Calculated properties

hybrid DFT (HSE06) run on olivine-type Mg2GeS4 finished: calculated band gap = 3.5 eV
hybrid DFT (HSE06) run on Sr3Al2N4 (Pnna) finished: magnetization M = 0.0 μ_B/atom
hybrid DFT (HSE06) run on Ti3GeO8 (P2/m) finished: formation enthalpy = -2.8 eV per atom
Boltzmann equation in r2SCAN run on beta-trisilicon tetranitride (P63/m, #176) finished: coherence fraction κ_C/(κ_P + κ_C) at room temperature from r2SCAN BTE calculations = 0.09 %, lattice thermal conductivity anisotropy ratio κ_max/κ_min at room temperature (BTE, r2SCAN) = 2.35, r2SCAN BTE phonon thermal conductivity κ_ph in the direction of poorest heat conduction at room temperature = 133.54 W/(m·K), mean fractional phonon linewidth at room temperature from r²SCAN Boltzmann transport calculations = 0.18 %, directionally averaged lattice thermal conductivity κ_L at room temperature from the r2SCAN phonon BTE = 193.81 W/(m·K), average lattice thermal conductivity at room temperature for a grain size of 20 nm (r2SCAN) = 24.27 W/(m·K); vs measured: thermal conductivity 0.3 W/(cm K) (β, ceramic, 298 K, hot-pressed)
hybrid DFT (HSE06) run on Zn2TiON2 (Cmc21) finished: phonon thermal conductivity in the direction of highest conductivity at room temperature from HSE06 Boltzmann transport calculations = 7.00 W/(m·K)
DFT (r2SCAN) run on Cu2Al2SeS3 (C2, #5), (1 0 1) surface finished: surface formation energy = 0.6 J/m^2
r2SCAN+U run on Co6(P3O10)(P2O7)2 (P21/m) finished: density ρ = 3.74 g cm⁻³, energy above the convex hull of competing phases = 11 meV/atom, N(E_F) = 0.16 per eV per atom
phonons alone in r2SCAN, at 300 K run on MoPd3 (R-3m, #166) finished: conduction-electron mean free path at room temperature calculated with r2SCAN plus any correction for spin-orbit interaction = 5.7 nm, electron-phonon resistivity ρ_e-ph at room temperature = 15.90 uOhm cm
r2SCAN+U, with HSE06's ε∞ run on inverse spinel NFO (Imma, #74) finished: frequency of the highest optical mode at the Γ point (LO–TO splitting included) = 707 cm⁻¹
spin-polarised G0W0@HSE06 run on Mg2MnWO6 (R3, #146), start: HSE06 finished: energy of the lowest unoccupied d state relative to the CBM (G0W0 on HSE06) = 0.00 eV
DFT (r2SCAN) run on MgZn2Sb2 (P-3m1, #164) finished: density ρ = 5.65 g cm⁻³, energy above the convex hull of competing phases = 20 meV/atom, atomization energy per atom = 2.14 eV per atom, N(E_F) = 0.11 per eV per atom
r2SCAN+rVV10 run on Ta3Ni7 (C2/m), (11-3) surface, no spin finished: vacuum work function = 4.9 eV
hybrid DFT (HSE06) run on Ga4Sb3P (P-43m) finished: calculated band gap = 0.6 eV
Boltzmann equation in r2SCAN run on Na2CdTeS (P3m1, #156) finished: coherence fraction κ_C/(κ_P + κ_C) at room temperature from r2SCAN BTE calculations = 12.97 %, lattice thermal conductivity anisotropy ratio κ_max/κ_min at room temperature (BTE, r2SCAN) = 1.85, r2SCAN BTE phonon thermal conductivity κ_ph in the direction of poorest heat conduction at room temperature = 0.63 W/(m·K), mean fractional phonon linewidth at room temperature from r²SCAN Boltzmann transport calculations = 6.01 %, directionally averaged lattice thermal conductivity κ_L at room temperature from the r2SCAN phonon BTE = 0.99 W/(m·K)
strained cells' levels (r2SCAN, without spin-orbit coupling) run on In4SnTe7 (Pmn21, #31) finished: deformation potential Ξ of the conduction band = 2.2 eV
DFT (r2SCAN) run on double perovskite strontium nickel molybdate (I4/m, #87), (1 0 0) surface finished: ionization potential (IP) = 5.6 eV
Boltzmann equation in r2SCAN+U run on LiV(HPO4)(PO4) (Pc, #7) (remark: without scattering by spins) finished: lowest directional κ_L at room temperature (r2SCAN+U, phonon BTE) = 3.62 W/(m·K), isotropically averaged lattice contribution to the thermal conductivity at room temperature (DFT+U, r2SCAN functional) = 4.29 W/(m·K)
DFT (r2SCAN) run on CaAlO(BO3) (Cccm, #66), non-spin-polarized finished: formation enthalpy = -3.1 eV per atom
a photodiode's simulation (drift-diffusion, with HSE06's gap and carriers and r2SCAN+rVV10's spectrum) run on NaSbP2S6 (P21) (remark: for evenly absorbed light, since the calculation absorbs none) finished: photodetector bandwidth = 1.23 GHz, saturation current density J_sat = 824.0 A/cm²
DFT (r2SCAN) run on InGaN2 (Pmc21, #26), (1 0 0) surface finished: surface formation energy = 1.6 J/m^2
r2SCAN+rVV10 run on RbTbCdTe3 (Cmcm, #63) finished: wavenumber of the most intense Raman band in the region above 50 cm⁻¹ = 127 cm⁻¹, absolute Raman efficiency of the dominant line at wavenumbers greater than 50 cm⁻¹ = 783.9 10⁻⁹ per cm and steradian, total Raman efficiency S_tot for shifts above 50 cm⁻¹ without LO lines = 2263.1 10⁻⁹ per cm and steradian, area of the most intense Raman band as a percentage of the total spectral area = 35 %, highest Γ-point phonon frequency without LO–TO splitting = 168 cm⁻¹
r2SCAN+rVV10 run on La2TeS2 (P-3m1, #164) finished: κ_L along a at room temperature (BTE, r2SCAN) = 4.65 W/(m·K), phonon thermal conductivity along b at room temperature from r²SCAN Boltzmann transport calculations = 4.65 W/(m·K), lattice thermal conductivity κ_L in the c direction at room temperature from the phonon BTE with the r2SCAN functional = 5.42 W/(m·K), mean free path above which phonons carry half of the heat at room temperature (Boltzmann transport, r²SCAN) = 35.1 nm, lattice contribution to the thermal conductivity at room temperature (directional average, single isotope per element, r2SCAN + BTE) = 4.97 W/(m·K), r2SCAN BTE 4ph share of heat-carrying phonon scattering at room temperature = 9.0 %
r2SCAN+rVV10 run on InAsSe (Pnma, #62) finished: largest principal value of the r2SCAN BTE lattice thermal conductivity tensor at room temperature = 10.81 W/(m·K)
DFT (r2SCAN) run on ZnIn2Te4 (I-4) finished: κ_L along a at room temperature (BTE, r2SCAN) = 3.60 W/(m·K), phonon thermal conductivity along b at room temperature from r²SCAN Boltzmann transport calculations = 3.60 W/(m·K), lattice thermal conductivity κ_L in the c direction at room temperature from the phonon BTE with the r2SCAN functional = 3.66 W/(m·K), mean free path above which phonons carry half of the heat at room temperature (Boltzmann transport, r²SCAN) = 79.3 nm, lattice contribution to the thermal conductivity at room temperature (directional average, single isotope per element, r2SCAN + BTE) = 3.66 W/(m·K), r2SCAN BTE 4ph share of heat-carrying phonon scattering at room temperature = 10.0 %; vs measured: thermal conductivity 2.1 W/(m K) (300 K)